SnZrS4 (Cm, monoclinic)
functional: HSE06+D3
computed E_gap: 1.1 eV

Ga2HfY2, (100) surface slab, about 14 Å thick, orientation given in the ordered crystal's axes, with aluminum in place of the outermost gallium
functional: DFT-HSE06
computed E_gap: 0.0 eV

(010) AlZnLa surface (Pnma, orthorhombic), 9.3 Å thick film
functional: HISS
computed E_gap: 0.0 eV

MgZr2N (R3m), (11-20) surface, 6.5 Å film
functional: DFT-HSE06
computed E_gap: 0.0 eV

HfAg2Rb2Te4 (C222, orthorhombic)
functional: DFT-r2SCAN
computed E_gap: 1.8 eV

AlSr2Te4 (P2_1/m, monoclinic)
functional: DFT-r2SCAN
computed E_gap: 0.0 eV

Al6RuFe (Pmn2_1, orthorhombic)
functional: B1WC
computed E_gap: 0.7 eV

(100) PtTiSr2O6 surface (I4/m, tetragonal), 11.0 Å thick film
functional: HISS
computed E_gap: 2.9 eV

(110) Pt2Nb surface (I4/mmm, tetragonal), 7.2 Å thick film
functional: HISS
computed E_gap: 0.0 eV

AuPtLaSi2, (100) surface slab, about 11 Å thick, orientation given in the ordered crystal's axes, with copper in place of the outermost gold
functional: DFT-HSE06
computed E_gap: 0.0 eV

(11-20) Ga2Pt2CaBa surface (P-3m1, trigonal), 8.8 Å thick film
functional: vdW-DF
computed E_gap: 0.0 eV

WTiB2 (Amm2, orthorhombic)
functional: DFT-HSE06
computed E_gap: 0.0 eV

ZrSe2 (zirconium diselenide) (R-3m, rhombohedral), 2D sheet, 3-layer
functional: HSE06+D3
computed E_gap: 1.0 eV
measured: ZrSe2 (P-3m1): band gap = 1.1 eV (film, doped, 1 layer, 300 K, ARPES)

TiSn3S3Se5 (Pm)
functional: DFT (LDA)
computed E_gap: 0.2 eV

Al2NbTa2 (P4/mbm, tetragonal)
functional: DFT-HSE06
computed E_gap: 0.0 eV

(101) AlPd3 surface (I4/mcm, tetragonal), 4.4 Å thick film
functional: HISS
computed E_gap: 0.0 eV

(10-10) Cu2BaSi surface (P6_3/mmc, hexagonal), 7.2 Å thick film
functional: DFT-r2SCAN
computed E_gap: 0.0 eV

FeSi2 (iron disilicide) (P4/mmm, tetragonal), (001) slab, 10.2 Å thick film
functional: PBEsol+DMFT
computed E_gap: 0.0 eV
measured: bulk FeSi2 (β, orthorhombic, Cmce): band gap = 0.87 eV (298 K, direct)

GaLiSeS (I2_12_12_1, orthorhombic)
functional: AM05
computed E_gap: 2.6 eV

(010) La3PSe2 surface (C2/m, monoclinic), 19.1 Å thick film
functional: DFT-HSE06
computed E_gap: 0.0 eV

(010) SnCdAsSb surface (Cc, monoclinic), 4.5 Å thick film
functional: DFT-HSE06
computed E_gap: 1.4 eV

SrLaIr2Ga2 (P-3m1), (11-20) surface, 6.4 Å film
functional: HSEsol
computed E_gap: 0.0 eV

(110) Ni3PdFe2Mn2 surface (P4/mmm, tetragonal), 5.6 Å thick film
functional: DFT-r2SCAN
computed E_gap: 0.0 eV

(100) TiK2F5 surface (Immm, orthorhombic), 8.0 Å thick film
functional: DFT-HSE06
computed E_gap: 2.6 eV

PtCu2 (I41/amd), (101) surface, 10.9 Å film
functional: DFT-r2SCAN
computed E_gap: 0.0 eV

(010) RuSbAs surface (P2_1/c, monoclinic), 6.4 Å thick film
functional: HSEsol
computed E_gap: 0.6 eV

Cr2Mn (P-3m1), (11-20) surface, 9.8 Å film
functional: HISS
computed E_gap: 0.0 eV

(110) AlZn3 surface (P4/mmm, tetragonal), 7.8 Å thick film
functional: DFT-HSE06
computed E_gap: 0.0 eV

Sn4AuCo, (10-10) surface slab, parent-cubic {211} orientation, with a thickness of about 8 Å
functional: DFT-PBEsol
computed E_gap: 0.0 eV

(010) InZn2AgSr surface (Imm2, orthorhombic), 8.7 Å thick film
functional: DFT-HSE06
computed E_gap: 0.0 eV

LiMgPdSn (F-43m), (110) surface, 6.8 Å film
functional: DFT-PBEsol
computed E_gap: 0.0 eV

(001) Ga2Ti3N surface (P4_132, cubic), 8.5 Å thick film
functional: r2SCAN+rVV10
computed E_gap: 0.0 eV